First-principles data

Within optB86b-vdW, AsPTe3 (C2/m) is found to have a formation energy of 0.07 eV per atom. Within GGA-PBEsol, WSr3O6 (C2/m) is found to have a strong-absorption onset (α = 10 μm⁻¹) of 3.562 eV, a power reflection coefficient at 589 nm of 15.86 %, a n(589 nm) of 2.323, a k at 589 nm of 0.000, a n(193 nm) of 2.065 and a k at 193 nm of 0.390. MnPd2 (Pnma) was studied in r²SCAN (remark: not the ground state), where its DOS near E_F (about ±0.4 eV) equals 0.399 states/eV per atom, its near-E_F spin polarization equals -12.43 % and its maximum site-projected spin moment equals 4.105 μ_B. When MnPd2 (Pnma) is measured, the ordered moment is 4 μB (orthorhombic, powder, for Mn, sample with 32 at% Mn, neutron diffraction). Within LDA+SOC, SiTe2 (P63/mmc) is found to have a relative energy (octahedral 1T polymorph taken as zero) of 170.2 meV atom⁻¹. Within r2SCAN+rVV10, MnRuBr6 (C2/m) (-2.4% biaxial strain in the (010) plane) is found to have a unit-cell parameter a of 6.278 Å, a cell parameter along the b axis of 11.40 Å, a lattice parameter c of 6.255 Å, a mass density of 5.016 g/cm^3, a nearest-neighbor distance averaged over all atoms of 2.489 Å and a shortest center-to-vertex distance in the Br coordination polyhedron of 2.438 Å. alpha-tetrathiafulvalene (C6H4S4) (P21/c) ((001) biaxial strain, ε = +0.5%) was studied in r2SCAN+D3(BJ), where its longest center-to-vertex distance in the H coordination polyhedron equals 1.081 Å. Within GGA-PBEsol, Co (Fm-3m) is found to have a net spin moment of 1.61 μB per atom. When it is measured, the saturation moment per atom is 1.7 μB (fcc, bulk phase value). Within r²SCAN, In2Ge (Fm-3m) is found to have a volume per atom of 26.5 A^3/atom. Within r2SCANh, KCO2H (Cmcm) (+2% biaxial strain in the (100) plane) is found to have a theoretical E_g of 5.75 eV. Within PET-MAD-S 1.6 (machine-learned potential), cubic perovskite NbBaO3 is found to have a volume per atom of 13.8 A^3/atom. Measurements on it find a volume of 13.18 Å³/atom (diffraction). Within r²SCAN, PuSbTe (P4/nmm) is found to have a formation energy of -1.18 eV per atom. Nb5W4 (P-3m1) was studied in optB88-vdW, where its theoretical E_g equals 0.00 eV. Within HSE12, In2Cu2Rh4BC (I4/mmm) (applied [110]–[001] shear of +2.25%) is found to have a theoretical E_g of 0.00 eV. Within BEEF-vdW, MnV3Zn2O8 (R-3m) ((0001) biaxial strain, ε = +1.5%) is found to have a net spin moment of 0.71 μB per atom. CuAlTe2 (Pmn21) was studied in HSE, where its volume per atom equals 27.9 A^3/atom. Ac2SeTeH2 (P-3m1) was studied in GGA-PBEsol, where its elastic stiffness coefficient c13 equals 41.40 GPa, its elastic stiffness coefficient c33 equals 104.8 GPa, its elastic stiffness coefficient c44 equals 48.41 GPa, its Poisson's ratio from the Hill-averaged bulk and shear moduli equals 0.231, its longitudinal wave velocity of the polycrystalline aggregate equals 3.913 km/s and its polycrystalline transverse sound velocity equals 2.316 km/s.